Computed values

According to GGA-PBEsol, Li2NiIn [F-43m] has an average volume per atom of 14.3 A^3/atom.
At the Stillinger-Weber (force field) level, greenockite (cadmium(II) sulfide) ((0001) plane strained biaxially by +1.5%) shows an average volume per atom of 25.4 A^3/atom. In the lab, unstrained CdS (P63mc) shows a volume of 25.12 Å³/atom (diffraction).
At the WC level, Al2PAs [R3m] shows an average volume per atom of 22.0 A^3/atom.
At the GGA-PBEsol level, MoSnS4 (molybdenum tin sulfide) [Cmmm] (at p = 3 GPa) shows an average volume per atom of 20.1 A^3/atom.
At the PET-OMat-S (machine-learned potential) level, hcp tantalum metal shows an average volume per atom of 18.8 A^3/atom. Measurements on Ta (P-421m) find a volume of 18.44 Å³/atom (295 K, diffraction).
According to GFN1-xTB (tight binding), Mo3ReS8 [P-6m2] (remark: doubtful: it relaxed to a cell whose proportions differ from the given one's by over 8%) has an average volume per atom of 17.8 A^3/atom.
At the GGA-PBE level, tetragonal BaTiO3 [P4mm] (+0.8% uniaxial strain along [001]) shows an average volume per atom of 13.6 A^3/atom. Experiment gives unstrained BaTiO3 (P4mm) a volume of 12.85 Å³/atom (diffraction).
At the RPBE level, HfMoN2 [P-6m2] shows an average volume per atom of 11.1 A^3/atom.
At the GGA-PBEsol level, WMo6C7 (tungsten molybdenum carbide) [P-6m2] ((11-20) plane strained biaxially by -1.6%) shows an average volume per atom of 10.0 A^3/atom.
According to GGA-PBEsol, intermetallic FeIr3Sn4 [R3] ((0001) plane strained biaxially by +2.4%) (remark: not the ground state) has an average volume per atom of 17.1 A^3/atom.
According to Tersoff (force field), wurtzite beryllia [P63mc] ([0001] axis strained uniaxially by -0.8%) has an average volume per atom of 7.4 A^3/atom. As measured, unstrained BeO (P63mc) has a volume of 6.90 Å³/atom (diffraction).
According to GGA-PBEsol, zinc telluride [P63mc] ([0001] axis strained uniaxially by -0.5%) has an average volume per atom of 27.7 A^3/atom. In experiments on unstrained ZnTe (F-43m), the volume is 28.22 Å³/atom (diffraction).